When CoAl3O6 (space group R3) is calculated with r²SCAN, the crystal density is 4.60 g/cm3, the energy relative to competing phases is 24 meV per atom and the cohesive energy E_c is 6.04 eV per atom. We ran r²SCAN on Ag3Ni3TeO8 (space group C2/m) and found that its crystal density is 6.48 g/cm3, its energy relative to competing phases is 25 meV per atom, its cohesive energy E_c is 4.03 eV per atom and its total density of states (TDOS) at E_F is 0.21 per eV per atom. When MnFe4Al3 (space group P4/mmm) is calculated with r²SCAN, the crystal density is 5.82 g/cm3, the energy relative to competing phases is 107 meV per atom, the cohesive energy E_c is 4.23 eV per atom and the total density of states (TDOS) at E_F is 0.46 per eV per atom. We ran HSE06 on Ba2H3Br (space group P-3m1) and found that its calculated E_g (direct) is 3.43 eV. We ran r2SCAN+rVV10 on the (001) face of BaSrMgAs2 (space group Cmc21) (remark: may be polar) and found that its surface energy per unit area is 0.8 J m⁻². In the lab, Mg2V2O7 (P-1) shows a volume of 12.13 Å³/atom (diffraction). When magnesium pyrovanadate (space group C2/c) is calculated with r²SCAN, the V/N is 13 Å³/atom. We ran r²SCAN on the (101) surface of AgCd2AlSe4 (space group I-42m) (remark: may be polar) and found that its surface energy per unit area is 0.6 J m⁻². We ran r²SCAN on Sr2CuCrO3S (space group P4/nmm) and found that its bulk modulus K is 104 GPa. We ran PBEsol+DMFT at 600 K with a fixed double counting, paramagnetic on ZrMn6Si6 (space group P6/mmm) (double counting: fixed, bands: pbesol, kelvin: 600) and found that its E_g (DMFT, paramagnetic) is 0.0 eV, its mass renormalisation factor within DMFT is 3.12, its DMFT Sommerfeld coefficient per mole of formula units is 154.2 mJ/(mol K²), its largest persistent on-site moment along one axis in the paramagnetic DMFT solution is 1.37 μB and its largest DMFT instantaneous local moment m_inst along the spin quantisation axis is 2.31 μB. We ran the RPA on the spins' coupling (on r2SCAN+U's orbitals) on KMo2(P2O7)2 (space group P-1) (remark: too small to rank the orders) and found that its FM stabilisation energy in the random-phase approximation (RPA) is -2 meV per magnetic atom. When ZrTi2Ga4 (space group I4/mmm) is calculated with PBEsol+DMFT at 600 K with a fixed double counting, paramagnetic, the E_g (DMFT, paramagnetic) is 0.0 eV, the mass renormalisation factor within DMFT is 1.20, the DMFT Sommerfeld coefficient per mole of formula units is 14.3 mJ/(mol K²), the largest DMFT instantaneous local moment m_inst along the spin quantisation axis is 1.65 μB and the largest persistent on-site moment along one axis in the paramagnetic DMFT solution is 0.30 μB. We ran r²SCAN on MnZnGe (space group Cmcm) and found that its largest atom-resolved magnetic moment is 3.77 μB, its saturation magnetisation μ_0M_s is 0.00 T, its unsigned degree of spin polarisation at E_F is 0.00 % and its magnetic energy difference ΔE = E_other − E_FM (lowest-energy other order) is -37 meV per magnetic atom.